Hf₃Cu₂ [I4/mmm, tetragonal], at p = 4 GPa by HSE06 -> calculated energy band gap 0.00 eV
LaIrGeN [P4/nmm, tetragonal] by PET-OMat-S (machine-learned potential) -> G_Hill 62.91 GPa, polycrystalline Young's modulus (Hill) 164.2 GPa, elastic tensor component C11 187.3 GPa, elastic tensor component C12 100.9 GPa, elastic tensor component C13 106.6 GPa, elastic tensor component C33 283.2 GPa
Sc₂InBN₄ [Pm, monoclinic] by AM05 -> hole conductivity effective mass (directional harmonic mean) 0.717 mₑ
P2O5 [Fdd2] by HSE06 -> calculated energy band gap 7.43 eV [experimental value: P2O5 (amorphous): optical gap 8.6 eV (UV absorption edge)]
K₂MgGeSe₄ [I-42m, tetragonal], ε_biax = +1.2% in the (110) plane by HSE06 -> calculated energy band gap 2.92 eV
Mg6PbO8 [Fm-3m] by DD-RSH-CAM -> calculated min. direct gap 5.520 eV
VRhZn [P4/nmm, tetragonal], ε_biax = -2% in the (001) plane by r2SCAN -> lowest ω_opt(Γ) (< 0 if imaginary) 94.58 cm^-1
Ta₂WTi [F-43m, cubic] by r2SCAN -> average volume per atom 17.1 Å3/atom
calcium monoaluminate [P2₁/m, monoclinic], uniaxial [100] strain of -2.4% by PBEsol -> static dielectric constant 10.2
NaCuAl₂O₄ [R-3m, rhombohedral], superlattice with a 1 + 1 repeat by CAM-B3LYP -> absorption edge at α = 10 μm⁻¹ 8.574 eV, optical reflectivity at a wavelength of 589 nm 5.538 %, refractive index at 589 nm 1.615, imaginary part of the refractive index at 589 nm 0.000, refractive index at 193 nm 1.724, imaginary part of the refractive index at 193 nm 0.000
CsRbV₂N₄ [F-43m, cubic], uniaxial [110] strain of +1% by PBEsol -> average volume per atom 17.6 Å3/atom
Si₃P₄ [P6₃/m, hexagonal] by PBEsol (remark: doubtful) -> DOS within ~0.4 eV of E_F 0.173 states/eV per atom
Hf₂ZrTi₃Nb₃Pd₃ [Cmm2, orthorhombic] by r²SCAN+rVV10 -> formation energy from the elements -0.33 eV per atom
CsRb3Br8 [Cm] by PET-OMat-S+D3(BJ) (machine-learned potential) -> average volume per atom 42.2 Å3/atom
PtZnSi [P4/nmm] by optB86b-vdW -> formation energy from the elements -0.42 eV per atom
CdPbSeTe [P3m1, trigonal] by r²SCAN+D3(BJ) -> average volume per atom 33.8 Å3/atom
InB₄P₄Sb [I-4, tetragonal] by r2SCAN -> theoretical density 4.455 g/cm3, average nearest-neighbour interatomic distance 2.078 Å, lattice constant a 7.766 Å, unit-cell parameter c 4.990 Å, average distance from the In site to its 4 nearest neighbors 2.458 Å
SnF₃ [Fm-3m, cubic] by HSE06 -> calculated min. direct gap 4.680 eV
RbNaTa₂O₆ [Fm-3m, cubic] by r2SCAN -> average volume per atom 12.8 Å3/atom
Nb2AsP [Pc] by PBEsol+DMFT -> largest long-lived d-shell local moment in the paramagnetic state 0.035 μB, largest unscreened (instantaneous) d-shell local moment 1.725 μB
K2CaH3F [Immm], +1% biaxial strain in the (001) plane, other dimensions held by PET-MAD-S 1.6 (machine-learned potential) -> ΔE vs. the undeformed cell 0.857 meV atom⁻¹, direction-averaged in-plane stress σ_ip (positive for tension) 0.693 GPa
RhNiAl₂ [Cmmm, orthorhombic] by HSE03 (remark: doubtful: it relaxed to a cell whose proportions differ from the given one's by over 8%; without LO-TO splitting) -> highest optical phonon frequency at Γ 378 cm^-1
CdI2-type SiS2 [P-3m1], +0.75% uniaxial strain along [11-20] by PET-OMAD-S+D3(BJ) (machine-learned potential) -> average volume per atom 16.8 Å3/atom [experimental value: unstrained SiS2 (I-42d): volume 21.34 Å³/atom (diffraction)]
Ba5RaAs3I3 [Cm] by PET-MAD-S 1.6 (machine-learned potential) -> v_t (polycrystal) 1.606 km s⁻¹, Debye characteristic temperature from elastic data 152.4 K
HfAl₂Mn₃ [P4/mmm, tetragonal] by r2SCAN -> net magnetization 1.53 Bohr magnetons per atom
ZrRhSb [F-43m, cubic], +1.5% (110) biaxial strain, out-of-plane dimension fixed by HSE06 -> calculated energy band gap 1.43 eV
Nb₃Co₂Cu [P-3m1, trigonal], uniaxial [11-20] strain of -1% by HISS -> calculated energy band gap 0.00 eV
SrIrNiB₂ [I-4m2, tetragonal] by vdW-DF -> DOS within ~0.2 eV of E_F 0.392 states/eV per atom
ordered Mg₀.₂₅Cd₀.₇₅F₂ [Immm, orthorhombic] by optB86b-vdW (remark: doubtful: it includes the strain energy of another functional's geometry) -> E_mix (ref. MgF₂ and CdF₂, both P42/mnm) 16.71 meV atom⁻¹
MgY₂Ag [P4mm, tetragonal] by vdW-DF -> DOS within ~0.2 eV of E_F 1.235 states/eV per atom, Fermi-surface average of v_F 2.415 10⁵ m/s
PCl₂Br [P1, triclinic] by r²SCAN+D3(BJ) -> conduction-band effective mass 0.53 mₑ
GaAl₂N₃ [I4/mmm, tetragonal], at p = 5 GPa by r2SCAN (remark: without LO-TO splitting) -> highest optical phonon frequency at Γ 760 cm^-1